LiNaSe2 (space group P63/mmc) by PET-OMat-S (machine-learned potential) -> formation enthalpy -0.83 eV per atom
ZnB2CSi (space group Pmn21), at 6 GPa by DFT-LDA -> density of states within about 0.2 eV of the Fermi energy 0.169 states/eV per atom
Fe4MgNiO8 (space group R3m) by hybrid DFT (HSE06) (remark: not the ground state) -> largest local magnetic moment (spin contribution) 4.234 μ_B
SrHfNi4Si4 (space group C2/m) by MACE-MPA-0 (machine-learned potential) -> Voigt–Reuss–Hill shear modulus 58.47 GPa, aggregate Young's modulus Y (VRH) 151.1 GPa
AlGa2In3Sb6 (space group P3m1) by TPSS (remark: doubtful: it includes the strain energy of another functional's geometry) -> formation enthalpy -0.06 eV per atom
CaO6Ta2 (space group Fm-3m) by DFT (PBE) -> compression modulus 203 GPa
Ag2S (space group Fm-3m) by MS2 -> average volume per atom 19.5 Å³/atom; vs measured: Ag2S (P21/c): volume = 18.95 Å³/atom (diffraction)
HfO2 (space group P42/nmc) by GLLB-SC (remark: doubtful) -> hole conductivity effective mass (directional harmonic mean) 1.298 m0
GaInN2 (space group R-3m) by SCAN (remark: doubtful: it includes the strain energy of another functional's geometry) -> formation enthalpy 0.04 eV per atom
ScNbGa2 (space group P4/mmm) by PET-OMat-S (machine-learned potential) (remark: without LO-TO splitting) -> highest-frequency Γ mode without LO–TO splitting 239 cm^-1
NaSbSe2 (space group R-3m) by DFT (PBEsol) -> computed smallest valence-to-conduction band gap at the same k-point 0.882 eV; vs measured: NaSbSe2 (Fm-3m): band gap = 1.3 eV (298 K, approximate)
Ga2LiNi (space group Fm-3m) by DFT (PBE) (remark: without LO-TO splitting) -> highest-frequency Γ mode without LO–TO splitting 405 cm^-1